crystal; space group; case; experiment; method; remark; result
Heusler Ni2MnSn; -; -; -; DFT-PBE; -; "density of electronic states g(E) within roughly 0.2 eV on either side of the Fermi level 0.651 states/eV per atom; mean Fermi speed 4.493 10⁵ m/s; spin polarization near the Fermi level -26.23 %; highest spin magnetic moment among all atomic sites 3.544 Bohr magnetons"
Ba8As4OH2; I4/mmm; under uniaxial strain of +1% in the [001] direction; -; DFT-PBEsol; -; atomic volume 29.9 A^3/atom
LaTe3; Cmcm; -1% uniaxial strain along [010]; -; PBE+D3(BJ); -; atomic volume 30.9 A^3/atom
Zn3SSe2; I-4m2; -; -; optB88-vdW; without LO-TO splitting; highest-frequency Γ mode without LO–TO splitting 294 cm^-1
zincblende boron monophosphide; -; -; Poisson's ratio = 0.19, Knoop hardness = 32 GPa, Debye temperature = 985 K; DFT (LDA); -; "Hill-averaged Poisson ratio 0.126; empirical-model Hv 25.96 GPa; vL (polycrystal) 11.45 km s⁻¹; polycrystalline shear wave velocity 7.489 km s⁻¹; θD^el 1088 K"
InGa2P3; P3m1; -; -; PET-OMAD-S+D3(BJ) (machine-learned potential); -; enthalpy of formation -0.27 eV atom⁻¹
scandium orthoaluminate; C2/m; +3% (001) biaxial strain; -; DFT (LDA); -; reciprocal of the direction-averaged inverse hole effective mass 2.157 m₀
ZnCdSe2; P3m1; -; ZnCdSe2 (alloy, F-43m): band gap = 2.1 eV (experimental value quoted from Adachi's 2009 compilation); DFT-HSE06; -; calculated lowest direct band-gap energy E_dir 1.647 eV
tetragonal tungsten silicide; I4/mmm; -; volume = 13.48 Å³/atom (diffraction); MACE-MPA-0 (machine-learned potential); -; atomic volume 13.5 A^3/atom
fluorite-type tin(IV) oxide; Fm-3m; -; SnO2 (P42/mnm): band gap = 3.6 eV (bulk); DFT-PBEsol; doubtful: the gap is so narrow that the bands may be crossed or inverted; calculated lowest direct band-gap energy E_dir 1.435 eV
CdZnSn2O6; R3; -; -; SevenNet-l3i5 (machine-learned potential); -; "C44 20.73 GPa; Hill-averaged Poisson ratio 0.370; vL (polycrystal) 5.185 km s⁻¹; polycrystalline shear wave velocity 2.357 km s⁻¹; θD^el 338.8 K"
ScCu2GaO4; P-3m1; -; -; WC; -; enthalpy of formation -1.96 eV atom⁻¹
Cd5Se2Te3; R-3m; -; -; PET-MAD-S 1.6 (machine-learned potential); -; enthalpy of formation -0.50 eV atom⁻¹
half-Heusler HfPtGe; -; -; -; PET-OMat-S (machine-learned potential); -; "G_VRH 57.34 GPa; modulus of elasticity (Hill average) 152.5 GPa; C11 204.0 GPa; C12 121.9 GPa; C44 71.70 GPa; Hill-averaged Poisson ratio 0.330"
CaCdZnTe3; P3m1; -; -; DFT-PBE; -; atomic volume 36.5 A^3/atom
B2 PtAl; Pm-3m; -; -; DFT-PBEsol; -; K0 203 GPa
orthorhombic PtSi; Pnma; +3% uniaxial strain along [100]; -; PET-OMAD-S (machine-learned potential); -; "total energy per atom referenced to zero strain 5.244 meV per atom; uniaxial normal stress (compression negative) 3.772 GPa"
gadolinium copper oxide; I4/mmm; -; -; DFT (LDA); -; net magnetization 2.00 μB per atom
lanarkite-type lead oxymolybdate; -; -; -; DFT-PBEsol; -; "d_min(O–first shell) 1.766 Å; maximum distance from O to its first-shell neighbors 2.304 Å"
BaSrRu2O6; Amm2; +1.2% (001) biaxial strain; -; DFT-PBEsol; -; "maximum distance from Sr to its first-shell neighbors 2.615 Å; strain perpendicular to the (001) plane -1.155 %"
In2GaSb3; Pm; -3% uniaxial strain along [001]; -; PET-OMat-S (machine-learned potential); -; atomic volume 33.7 A^3/atom
BiAsS4; I4_1/a; -; -; HSE06@PBE; -; calculated electronic band gap 0.92 eV
VNb5N6; P-6m2; +2% (11-20) biaxial strain; -; DFT-r2SCAN; -; density of electronic states g(E) within roughly 0.4 eV on either side of the Fermi level 0.232 states/eV per atom
Cd2Zn2S3Se; P3m1; -; -; PET-OMat-S (machine-learned potential); -; "G_VRH 22.06 GPa; modulus of elasticity (Hill average) 58.49 GPa; C11 84.32 GPa; C12 42.40 GPa; C13 35.94 GPa; C33 107.9 GPa"
RhCo; P3m1; -2.4% (0001) biaxial strain; -; DFT-PBEsol; -; strain perpendicular to the (0001) plane 1.532 %
HfCrC2; P4/mmm; -; -; MACE-MPA-0 (machine-learned potential); not the ground state; "C44 136.8 GPa; Hill-averaged Poisson ratio 0.212; vL (polycrystal) 6.509 km s⁻¹; polycrystalline shear wave velocity 3.936 km s⁻¹; θD^el 588.9 K"
wurtzite aluminium antimonide; P6_3mc; +1.5% (0001) biaxial strain; unstrained AlSb (F-43m): highest zone-centre phonon = 319 cm⁻¹ (infrared reststrahlen reflectivity); DFT (LDA); without LO-TO splitting; highest-frequency Γ mode without LO–TO splitting 319 cm^-1
RbCuTiN2; P-4m2; -0.75% uniaxial strain along [001]; -; DFT-PBEsol; -; total energy per atom referenced to zero strain 0.473 meV per atom
CdCl2-type cobalt dichloride; -; -0.75% (0001) biaxial strain; -; rev-vdW-DF2; -; net magnetization 1.00 μB per atom
Co4SiGe3; Pm; -; -; DFT (LDA); -; atomic volume 12.1 A^3/atom
Ge5SiN8; F-43m; (001)-plane biaxial strain: -3%, cell clamped out of plane; -; DFT-PBEsol; -; me* 0.35 m₀
Ga6AlP2As5; R3m; under uniaxial strain of -2% in the [0001] direction; -; DFT-PBEsol; -; atomic volume 21.7 A^3/atom